Volume: theory against experiment

groatite (NaCaMn2(HPO4)2(PO4))
- calculated, r²SCAN+U: 11.27 Å³/atom
- measured: 11.26 Å³/atom (diffraction)

CuCl2·2H2O (Pmna)
- calculated, PET-OMat-S+D3(BJ) (machine-learned potential): 11.81 Å³/atom
- calculated, rev-vdW-DF2: 12.16 Å³/atom
- calculated, r²SCAN+D3(BJ): 11.78 Å³/atom
- calculated, r²SCAN+U+rVV10: 11.83 Å³/atom
- calculated, r²SCAN+rVV10: 11.87 Å³/atom
- measured: 12.30 Å³/atom (100 K, diffraction)
- measured: 12.57 Å³/atom (diffraction)
- measured: 12.34 Å³/atom (diffraction)

La3Nb2N6 (I4/mmm)
- calculated, DFT-r2SCAN: 15.22 Å³/atom
- calculated, DFT-PBE: 15.32 Å³/atom
- calculated, optB86b-vdW: 15.08 Å³/atom
- calculated, DFT (LDA): 14.56 Å³/atom
- measured: 15.17 Å³/atom (155 K, diffraction)

hexagonal YAlO3 (P63/mmc)
- calculated, DFT-PBE: 12.01 Å³/atom
- calculated, DFT-r2SCAN: 11.75 Å³/atom
- calculated, r²SCAN+D3: 11.66 Å³/atom
- calculated, DFT-HSE06: 11.7 Å³/atom
- calculated, r²SCAN0: 11.58 Å³/atom
- calculated, DFT-PBEsol: 11.67 Å³/atom
- calculated, DFT (LDA): 11.35 Å³/atom
- calculated, PBE0: 11.7 Å³/atom
- measured: 12.34 Å³/atom (diffraction)

Ce3Si2S8I (C2/c)
- calculated, DFT-r2SCAN: 24.54 Å³/atom
- measured: 24.08 Å³/atom (diffraction)

CsTe2O6 (Fd-3m)
- calculated, DFT-PBE: 16.43 Å³/atom
- calculated, r²SCAN+D4: 15.73 Å³/atom
- calculated, DFT-PBEsol: 15.88 Å³/atom
- calculated, DFT-r2SCAN: 15.83 Å³/atom
- calculated, MACE-MPA-0 (machine-learned potential): 16.37 Å³/atom
- measured: 15.27 Å³/atom (233 K, diffraction)

RuBr3 (P63/mcm)
- calculated, DFT (LDA): 23.12 Å³/atom
- calculated, r²SCAN+rVV10: 26.04 Å³/atom
- calculated, r²SCAN+D3(BJ): 26.21 Å³/atom
- calculated, PBE+D3(BJ): 25.95 Å³/atom
- measured: 26.69 Å³/atom (293 K, diffraction)

Ba2SmInTe5 (Cmc21)
- calculated, DFT (LDA): 34.08 Å³/atom
- calculated, PBE0: 37.3 Å³/atom
- calculated, optB88-vdW: 36.98 Å³/atom
- calculated, rVV10: 37.79 Å³/atom
- calculated, DFT-PBE: 37.73 Å³/atom
- calculated, LAK: 39.69 Å³/atom
- calculated, DFT-HSE06: 37.33 Å³/atom
- calculated, SCAN: 37.33 Å³/atom
- measured: 35.76 Å³/atom (153 K, diffraction)

K2FeF5 (C2/m)
- calculated, PBE+U: 15.89 Å³/atom
- calculated, DFT-r2SCAN: 14.83 Å³/atom
- calculated, DFT-PBE: 15.95 Å³/atom
- calculated, r²SCAN+U: 14.89 Å³/atom
- measured: 15.10 Å³/atom (296 K, diffraction)

BaGd2ZnO5 (Pnma)
- calculated, DFT-r2SCAN: 14.28 Å³/atom
- calculated, DFT-PBE: 14.61 Å³/atom
- calculated, PBE0: 14.31 Å³/atom
- calculated, DFT-HSE06: 14.3 Å³/atom
- calculated, revPBE: 14.95 Å³/atom
- calculated, DFT (LDA): 13.52 Å³/atom
- calculated, DFT-PBEsol: 13.97 Å³/atom
- calculated, PBE+D3: 14.25 Å³/atom
- measured: 14.36 Å³/atom (diffraction)
- measured: 14.34 Å³/atom (diffraction)

D019 WCo3 (P63/mmc)
- calculated, DFT-r2SCAN: 11.5 Å³/atom
- calculated, r²SCAN+rVV10: 11.25 Å³/atom
- calculated, optPBE-vdW: 11.63 Å³/atom
- calculated, MACE-MPA-0 (machine-learned potential): 11.58 Å³/atom
- calculated, DFT-PBEsol: 11.15 Å³/atom
- calculated, PET-OMat-S (machine-learned potential): 11.52 Å³/atom
- calculated, CHGNet 0.3.0 (machine-learned potential): 11.56 Å³/atom
- calculated, DFT-PBE: 11.57 Å³/atom
- measured: 11.69 Å³/atom (diffraction)

KNH2SeO3 (P21/c)
- calculated, r²SCAN+rVV10: 13.07 Å³/atom
- measured: 13.79 Å³/atom (298 K, diffraction)

K3Ta2AsSe11 (Cc)
- calculated, DFT-r2SCAN: 28.92 Å³/atom
- calculated, DFT-HSE06: 29.69 Å³/atom
- calculated, optB88-vdW: 27.99 Å³/atom
- calculated, r²SCAN0: 28.84 Å³/atom
- calculated, r²SCANh: 28.89 Å³/atom
- calculated, DFT-PBEsol: 27.25 Å³/atom
- calculated, revPBE+D3: 26.27 Å³/atom
- calculated, PBE0: 29.63 Å³/atom
- measured: 27.78 Å³/atom (diffraction)

cubic Laves phase SmRu2
- calculated, DFT-PBE: 18.42 Å³/atom
- calculated, DFT-r2SCAN: 18.11 Å³/atom
- measured: 18.15 Å³/atom (diffraction)

Gd2Ni17 (P63/mmc)
- calculated, DFT-r2SCAN: 12.31 Å³/atom
- measured: 13.02 Å³/atom (diffraction)

β-brass (CuZn) (Pm-3m)
- calculated, PBE0: 12.95 Å³/atom
- calculated, DFT-PBEsol: 12.32 Å³/atom
- calculated, rev-vdW-DF2: 12.75 Å³/atom
- calculated, SevenNet-l3i5 (machine-learned potential): 12.96 Å³/atom
- calculated, PBE+D3(BJ): 12.4 Å³/atom
- calculated, optB86b-vdW: 12.67 Å³/atom
- calculated, DFT-PBE: 13.06 Å³/atom
- calculated, DFT (LDA): 11.84 Å³/atom
- measured: 12.77 Å³/atom (diffraction)